DFT results

| formula | space group | case | functional | remark | result | lab value |
|---|---|---|---|---|---|---|
| ZrIn₂MgN₄ | Pmm2 | - | vdW-DF3-opt1 | doubtful: the gap is so narrow that the bands may be inverted | direction-averaged hole mass m_h (harmonic mean) 0.733 m_0 | - |
| Ni₅Fe | P6̄2m | on the lattice of PdNi5 | MS-B86bl | - | magnetic moment 1.1 Bohr magnetons per atom | - |
| Zr3GeO8 | I-42m | - | PET-OMat-S (machine-learned potential) | - | atomic volume 11 Å^3/atom | volume 10.91 Å³/atom (diffraction) |
| Rh₂TaMg | Fm3̄m | - | r2SCAN-L | - | atomic volume 15 Å^3/atom | - |
| MnMgTeO₆ | P312 | at 2 GPa | LDA | not the ground state | direction-averaged hole mass m_h (harmonic mean) 2.892 m_0; highest spin moment of any atom 2.560 Bohr magnetons | - |
| PdKCsSe₂ | Imm2 | - | MACE-MPA-0 (machine-learned potential) | - | softest optical mode frequency at q = 0 (negative if unstable) 42.84 cm^-1 | - |
| GaCuCl₄ | I4̄ | - | WC | - | atomic volume 24 Å^3/atom | GaCuCl4 (P-42c): volume 24.90 Å³/atom (288 K, diffraction) |
| Cd2Zn3Se5 | I-4m2 | - | HSE06 | - | unit cell dimension a 4.139 angstrom; c-axis lattice parameter 29.63 angstrom; mass density 5.339 g/cc; ⟨d_NN⟩ 2.530 angstrom; minimum first-shell distance around Zn 2.484 angstrom; longest Zn–neighbour distance in the first coordination sphere 2.488 angstrom | - |
| InCuIrZr | F4̄3m | - | HSE06 | - | theoretical band gap 0.0 eV | - |
| Ca₆Sr | R3̄ | - | PBEsol | - | enthalpy of formation 0.0 eV/atom | - |
| ZnHg₄SeTe₄ | I4̄m2 | - | PET-OMAD-S (machine-learned potential) | - | polycrystalline shear modulus in the Voigt-Reuss-Hill approximation 13.56 GPa; VRH Young's modulus 36.87 GPa; single-crystal elastic constant C11 66.84 GPa; single-crystal elastic constant C12 25.16 GPa; single-crystal elastic constant C13 38.67 GPa; single-crystal elastic constant C33 54.32 GPa | - |
| Ga₆InP₃As₄ | R3m | - | HSE06 | - | theoretical smallest direct gap 1.533 eV | - |
| Ni₄ScAs₂ | P4₂/mnm | - | PBEsol | - | atomic volume 13 Å^3/atom | - |
| In7Pb5 | Pmm2 | - | HISS | - | electronic DOS in a window of about ±0.4 eV centered on the Fermi energy 0.397 states/eV per atom | - |
| RuMnNb₄ | Pmmn | - | r2SCAN | - | mass density 9.123 g/cc; ⟨d_NN⟩ 2.684 angstrom; unit cell dimension a 3.152 angstrom; cell parameter along the b axis 4.501 angstrom; c-axis lattice parameter 13.54 angstrom; average distance from the Nb site to its first coordination shell 2.928 angstrom | - |
| IrRbS₂ | P6₃/mmc | - | r2SCAN | - | theoretical smallest direct gap 1.597 eV | - |
| Mg3As2O8 | Cmce | - | HSE06 | - | theoretical smallest direct gap 5.126 eV | - |
| IrGe2 | Fm-3m | - | r2SCAN | - | K_0 158 GPa | - |
| GaRh₆Ta | P4/mmm | - | PET-OMat-S (machine-learned potential) | - | softest optical mode frequency at q = 0 (negative if unstable) 103.9 cm^-1 | - |
| Mg₂GeO₄ | Fd3̄m | - | PBEsol | - | electron effective mass 0.33 m_0 | - |
| stannite CdCu₂SiTe₄ | I4̄2m | - | HSE06 | - | theoretical band gap 1.3 eV | - |
| tetragonal Ru₂Sr₃O₇ | - | +1.8% shear strain between [110] and [001] | HSE06 | - | magnetic moment 0.3 Bohr magnetons per atom | - |
| Yb₂O₂S | P3̄m1 | - | PBEsol | 4f levels left out | direction-averaged hole mass m_h (harmonic mean) 0.871 m_0 | - |
| ordered Sn₀.₅Si₀.₁₂₅Ge₀.₃₇₅ | R3m | - | optB88-vdW | - | electronic DOS in a window of about ±0.2 eV centered on the Fermi energy 0.106 states/eV per atom | - |
| LaCuS2 | P63/mmc | - | HSE06 | - | strong-absorption onset (α = 10 μm⁻¹) 3.895 eV; reflectance (589 nm) 14.36 %; index of refraction n for 589 nm light 2.220; imaginary refractive index (589 nm) 0.000; index of refraction n for 193 nm light 2.200; imaginary refractive index (193 nm) 1.363 | - |
| Ag₂USi₂ | P4/nmm | - | PET-OMat-S (machine-learned potential) | without LO-TO splitting | maximum zone-center phonon frequency (no LO-TO splitting) 357 cm^-1 | - |
| TiSeS₄ | P2/m | on the lattice of ZrSeS4 | rev-vdW-DF2 | - | theoretical smallest direct gap 0.485 eV | - |
| Os₃Mo | Pmmn | +0.75% biaxial strain in the (100) plane | HSE12s | - | atomic volume 14 Å^3/atom | - |
| Au3Ag4Cu2Bi3 | P3m1 | - | r2SCAN+D3(BJ) | - | enthalpy of formation 0.2 eV/atom | - |
| LiZrIrSi | F-43m | - | r2SCAN-L | - | enthalpy of formation -0.8 eV/atom | - |
| PtTi₄Hf₂Sb | Pm | - | SG4 | - | atomic volume 18 Å^3/atom | - |
| HgMn₄O₅ | I4/m | spins ferromagnetic | HSE06 | - | theoretical band gap 0.0 eV | - |